When NaF (Fm-3m) is measured, the volume is 12.49 Å³/atom (341 K, diffraction). We ran PBEsol+D3(BJ) on rock-salt NaF (space group Fm-3m) and found that its volume is 12 Å³/atom.
When CaMgAu2In2 (space group P-3m1) is calculated with r²SCAN, the volume is 22 Å³/atom.
We ran PET-OMat-S+D3(BJ) (machine-learned potential) on VCl2 (space group #12) (remark: doubtful: it relaxed to a cell whose proportions differ from the given one's by over 8%) and found that its volume is 21 Å³/atom.
We ran LDA on Sb4O4TeS (space group #65) and found that its volume is 17 Å³/atom.
We ran HISS+SOC on HfMo5 (space group #123) and found that its volume is 16 Å³/atom.
When CdLaYAl (space group F-43m) is calculated with MS1, the volume is 27 Å³/atom.
When AgSb3O6 (space group #10) is calculated with PBEsol, the volume is 15 Å³/atom.
We ran vdW-DF-cx on ScSbSe (space group P4/nmm) and found that its volume is 23 Å³/atom.
When Pd3Cu (space group #139) is calculated with r2SCAN+rVV10, the volume is 14 Å³/atom.
We ran MS-PBEl on VTa4NbC6 (space group P-3m1) and found that its volume is 11 Å³/atom.
We ran PET-MAD-S 1.6 (machine-learned potential) on ZnCdO2 (space group #115) and found that its volume is 14 Å³/atom.
When GaAl2As3 (space group #119) is calculated with PET-OMat-S (machine-learned potential), the volume is 24 Å³/atom.
When unstrained MnAlGe (P4/nmm) is measured, the volume is 15.15 Å³/atom (diffraction). When Cu2Sb-type MnAlGe (-1% (110) biaxial strain) is calculated with MACE-MPA-0 (machine-learned potential), the volume is 15 Å³/atom.
When Al2BAs3 (space group #119) (+0.75% (001) biaxial strain) is calculated with r²SCAN, the volume is 20 Å³/atom.
When Rb3ClBr2 (space group #71) is calculated with HSE06, the volume is 41 Å³/atom.
We ran r2SCAN+SOC on SrIrCuZn (space group #160) (-0.5% strain applied along the [1-100] axis) and found that its volume is 21 Å³/atom.